Simulation summary

Compound & Symmetry & System & Functional & Remark & Result & expt. \\
\hline
α-WO₃ & P4/nmm & - & MS0 & - & calculated widest gap in the density of states around EF 0.758 eV; calculated gap between the highest occupied and lowest unoccupied levels 0.758 eV & WO3 (phase not stated): band gap = 2.7 eV (indirect, approximate) \\
NaBeP & P-6m2 & In substituting for Be, 1 in 12 & DFT-HSE06 & - & calculated widest gap in the density of states around EF 0.905 eV; calculated gap between the highest occupied and lowest unoccupied levels 0.000 eV & - \\
Ga4Al2P3Sb3 & Pm & - & DFT-HSE06 & - & calculated widest gap in the density of states around EF 0.460 eV; calculated gap between the highest occupied and lowest unoccupied levels 0.460 eV & - \\
LaTl5S4 & P-1 & - & GW (G0W0@r2SCAN) & - & calculated widest gap in the density of states around EF 1.503 eV; calculated gap between the highest occupied and lowest unoccupied levels 1.503 eV & - \\
Zn₃SbI₃ & Pm & Bi substituting for Sb (Bi_Sb), substituted fraction x = 1/4 & HSE12 & - & calculated widest gap in the density of states around EF 1.891 eV; calculated gap between the highest occupied and lowest unoccupied levels 1.891 eV & - \\
Al₅Ga₂InAs₈ & Cm & Tl substituting for Al (Tl_Al) (site 1 of 5), substituted fraction x = 1/10 & B3LYP+SOC & - & calculated widest gap in the density of states around EF 1.738 eV; calculated gap between the highest occupied and lowest unoccupied levels 1.738 eV & - \\
WMn₂Ba₃O₉ & P-3m1 & Mg substituting for Mn (Mg_Mn), substituted fraction x = 1/4 & r2SCAN0 & - & calculated widest gap in the density of states around EF 1.336 eV; calculated gap between the highest occupied and lowest unoccupied levels 1.336 eV; net magnetic moment of the simulation cell (spin only) 11 μ_B; maximum spin magnetic moment on a single atom 4.041 μ_B & - \\
Tl2HgSiTe4 & I-42m & neutral H interstitial, 32-atom cell & DFT-HSE06 & - & calculated widest gap in the density of states around EF 0.377 eV; calculated gap between the highest occupied and lowest unoccupied levels 0.377 eV; net magnetic moment of the simulation cell (spin only) 1 μ_B; maximum spin magnetic moment on a single atom 0.199 μ_B & - \\
alpha-cristobalite GeO₂ & P4₁2₁2 & Sn substituting for Ge (Sn_Ge), substituted fraction x = 1/8 & DFT (LDA) & - & calculated widest gap in the density of states around EF 3.267 eV; calculated gap between the highest occupied and lowest unoccupied levels 3.267 eV & undoped GeO2 (rutile, P42/mnm): band gap = 4.68 eV (10 K, optical absorption) \\
La₂S₃ & C2/m & neutral native S interstitial (Sᵢ), 30 atoms/cell & DFT-HSE06 & - & calculated widest gap in the density of states around EF 2.743 eV; calculated gap between the highest occupied and lowest unoccupied levels 2.743 eV & undoped La2S3 (phase not stated): band gap = 2.8 eV \\
Zn₃BeS₄ & P-43m & Al substituting for Zn (Al_Zn), substituted fraction x = 1/12 & DFT-r2SCAN & - & calculated widest gap in the density of states around EF 3.399 eV; calculated gap between the highest occupied and lowest unoccupied levels 0.000 eV & - \\
NpNa₃O₄ & Fmmm & N substituting for O (N_O) (site 2 of 3), substituted fraction x = 1/16 & PBEsol+U+D4 & doubtful & calculated widest gap in the density of states around EF 1.294 eV & - \\
chalcopyrite CdSiSb₂ & - & vanadium substituting for Si, substituted fraction x = 1/8 & DFT-HSE06 & doubtful: the moment doesn't fit the electron count, so bands are partly filled on this k-mesh & calculated widest gap in the density of states around EF 1.033 eV; calculated gap between the highest occupied and lowest unoccupied levels 0.000 eV; net magnetic moment of the simulation cell (spin only) 1.25 μ_B; maximum spin magnetic moment on a single atom 2.166 μ_B & - \\
AuLaSrSTe₂ & Cmcm & K substituting for Sr (K_Sr), substituted fraction x = 1/6 & PBEsol+D3 & doubtful: the cells may differ in a second way, such as a distortion that only some of them made, so their differences needn't come from the stated change & calculated widest gap in the density of states around EF 0.948 eV; calculated gap between the highest occupied and lowest unoccupied levels 0.000 eV & - \\
Sn₂Si₃C₂Ge₃ & C2 & In substituting for Sn (In_Sn), substituted fraction x = 1/6 & DFT-HSE06 & - & calculated widest gap in the density of states around EF 0.312 eV; calculated gap between the highest occupied and lowest unoccupied levels 0.000 eV & - \\
HfTlS₂F & P2₁/m & neutral missing S atom (v_S) (2-fold site), 30 atoms/cell & DFT-HSE06 & - & calculated widest gap in the density of states around EF 2.278 eV; calculated gap between the highest occupied and lowest unoccupied levels 0.440 eV & - \\